Calculated properties

Calculations on Sr₂MnPt₂O₇ (strontium manganese platinum oxide) (space group P4̄2₁m) with PBE+U yield a magnetic moment of 0.26 μB/atom.

Calculations on Hf₃TeSSe₄ (space group Cm) with DFT (r2SCAN) yield a directional harmonic mean hole mass ⟨1/m_h*⟩⁻¹ of 0.263 m_e.

Calculations on AlSb (aluminum antimonide) with RPBE (remark: without LO-TO splitting) yield a top zone-centre optical mode of 306 1/cm. In the lab, it shows a highest zone-centre phonon of 319 cm⁻¹ (infrared reststrahlen reflectivity).

With PET-MAD-S 1.6 (machine-learned potential), we obtain for CdCuS₂ (cadmium copper sulfide) (space group P3m1) a stiffness matrix element C44 of 11.66 GPa, a Poisson's ratio (Voigt–Reuss–Hill average) of 0.380, a polycrystalline longitudinal sound velocity of 4.372 km s⁻¹, a transverse sound velocity v_t of the polycrystalline aggregate of 1.926 km s⁻¹ and a Debye temperature derived from elastic moduli of 234.7 K.

With DFT (r2SCAN), we obtain for La₂BiTiO₆ (lanthanum bismuth titanium oxide) (space group Fm3̄m) a density of electronic states g(E) within roughly 0.2 eV on either side of the Fermi level of 0.697 states/eV per atom.

Calculations on SnSi₄ (tin silicide) (space group R3m) (constrained to the GeSi₄ lattice) with DFT (PBEsol) yield a mean nearest-neighbor separation of 2.321 angstrom and an average distance from the Sn site to its 4 nearest neighbors of 2.462 angstrom.

Calculations on Lu₄PdGe₈ (lutetium palladium germanide) (space group Pmm2) with DFT (PBEsol) yield a largest Pd–ligand distance in the first coordination shell of 2.517 angstrom.

With DFT (PBE), we obtain for Tl2Ga2SeTe3 (space group Cmcm) an effective mass of electrons of 0.55 m_e.

Calculations on Ga₂NAs (space group R3m) (sheared by +0.75% between the [112̄0] and [0001] axes) with DFT (PBE) yield a density of electronic states g(E) within roughly 0.2 eV on either side of the Fermi level of 0.143 states/eV per atom, an energy relative to the unstrained structure of 0.127 meV/atom and a shear stress τ of 0.311 GPa.

Calculations on the Pd-Ag-Sn compound PdAgSn₈ (space group C222) with revPBE yield a volume per atom of 26.8 Å3/atom.

With r2SCAN+D3(BJ), we obtain for a 2D form of SnSiSSe₃ (remark: doubtful) an ionization potential of 5.83 eV.

Calculations on YAlO3 (space group Imma) (at 2 GPa) with HSE06@PBE yield a computed bandgap of 6.30 eV.